DFT results

Measurements on Al5O12Y3 (Ia-3d) find a highest zone-centre phonon of 857 cm⁻¹ (garnet, powder, 300 K, Raman spectroscopy). Within r2SCAN+rVV10, YAG (Al₅O₁₂Y₃) [Ia3̄d] (remark: without LO-TO splitting) is found to have a highest phonon wavenumber at q = 0 (without LO–TO splitting) of 872 1/cm.
Within HSE06+D3, orthorhombic La₄Ni₃O₁₀ [Cmce] is found to have a computed bandgap energy of 0.0 eV.
Rh2FeSn [I4/mmm] was studied in PBEsol, where its volume equals 15 Å³/atom.
When LuN (Fm-3m) is measured, the smallest direct gap is 1.55 eV (optical absorption edge). cubic LuN [Fm3̄m] (at the r2SCAN geometry) was studied in PBE0, where its computed E_g^dir equals 2.22 eV.
Within LDA, rhombohedral CsGeI₃ is found to have a ΔE_f of -0.8 eV/atom.
When NaI (Fm-3m) is measured, the band gap is 5.9 eV. NaI [Fm-3m] was studied in revPBE+D3, where its computed bandgap energy equals 4.0 eV.
In experiments on GeLi4S4 (Pnma), the volume is 18.59 Å³/atom (diffraction). Within vdW-DF3-opt2, thio-LISICON GeLi₄S₄ is found to have a volume of 18 Å³/atom.
Within LDA, scheelite-type CaMoO4 [I41/a] is found to have an optical dielectric constant of 4.24.
Within optB86b-vdW, Pd2ZrIn [Fm-3m] is found to have a volume of 18 Å³/atom.
monoclinic Na₂O₇Ti₃ [P2₁/m] was studied in r2SCAN0 (remark: without LO-TO splitting), where its highest phonon wavenumber at q = 0 (without LO–TO splitting) equals 957 1/cm.
In experiments on Mn3Si (Fm-3m), a = 5.72 Å (D0_3). Within optB86b-vdW, Mn3Si [Fm-3m] is found to have a unit-cell parameter a of 5.586 angstrom.
Within r2SCANh, Pr2Te4O11 [C2/c] (on the r2SCAN structure) (remark: 4f levels left out) is found to have a computed E_g^dir of 4.76 eV.
orthorhombic CuLa₃O₂S₃ [Pnma] (at the r2SCAN geometry) was studied in DD-r2SCANH with spin-orbit coupling, where its computed E_g^dir equals 2.09 eV.
In experiments on UB4 (P4/mbm), the formation enthalpy is -58.7 kcal/mol (298 K). Within LAK, UB4 [P4/mbm] is found to have a ΔE_f of -0.6 eV/atom.
In experiments on AlFe3 (Fm-3m), the formation enthalpy is -78 kJ/mol (assessed experimental data). Within r2SCAN, D03-ordered AlFe₃ is found to have a ΔE_f of -0.1 eV/atom.
tetragonal Cr₅Si₃ [I4/mcm] was studied in SCAN (remark: in its own antiferromagnetic order), where its net spin moment equals 0.0 μB per atom.